DFT results

Zr4NO (P-421m) by DFT (PBEsol) → cell volume per atom 15.7 Å3/atom
orthorhombic ZrPdSn (Pnma, #62) by PET-OMAD-S (machine-learned potential) → cell volume per atom 19.2 Å3/atom [expt.: ZrPdSn (F-43m): volume = 21.05 Å³/atom (diffraction)]
6H-zinc sulfide by DFT-LDA → cell volume per atom 19.0 Å3/atom [expt.: ZnS (4-layer polytype, P63mc): volume = 19.81 Å³/atom (diffraction)]
monoclinic CdZn$_{5}$STe$_{3}$Se$_{2}$ (Pm, #6) by hybrid DFT (HSE06) → cell volume per atom 26.3 Å3/atom
tetragonal NaAgCrO$_{4}$ (I$\bar{4}$, #82) by PET-MAD-S 1.6 (machine-learned potential) → cell volume per atom 17.2 Å3/atom
hexagonal La$_{12}$CoAuIn$_{4}$ (P$\bar{6}$2m, #189) by DFT (PBEsol) → cell volume per atom 29.7 Å3/atom
orthorhombic K$_{2}$SI$_{3}$Br$_{3}$ (Fmm2, #42), (001)-plane biaxial strain: +0.8% by DFT (PBEsol) → cell volume per atom 33.5 Å3/atom
rhombohedral Hg$_{3}$Zn$_{4}$S$_{3}$Te$_{4}$ (R3m, #160) by DFT (r2SCAN) → cell volume per atom 27.4 Å3/atom
Zn6NSbBi2 (Fm-3m) by PET-OMat-S (machine-learned potential) → cell volume per atom 21.2 Å3/atom
Sr2PdLiAs2 (P-6m2), -0.5% uniaxial strain along [010] by DFT (PBEsol) → cell volume per atom 22.9 Å3/atom
rhombohedral MgCdZn$_{2}$O$_{4}$ (R3m, #160) by DFT (PBEsol) → cell volume per atom 12.8 Å3/atom
monoclinic Ca$_{5}$MgTe$_{5}$S (Cm, #8), (100)-plane biaxial strain: +1.5% by hybrid DFT (HSE06) → cell volume per atom 30.6 Å3/atom
tetragonal LuGaAl$_{2}$O$_{6}$ (P4/mmm, #123) by rev-vdW-DF2 → cell volume per atom 9.9 Å3/atom
trigonal KMgBiI$_{6}$ (P312, #149), (0001)-plane biaxial strain: +0.5% by PET-OMAD-S (machine-learned potential) → cell volume per atom 42.8 Å3/atom
hexagonal NbAuGa (P$\bar{6}$m2, #187) by DFT (PBEsol) → cell volume per atom 16.4 Å3/atom
orthorhombic MnFe$_{2}$Pb$_{3}$ (Cmmm, #65) by DFT (r2SCAN) → cell volume per atom 21.3 Å3/atom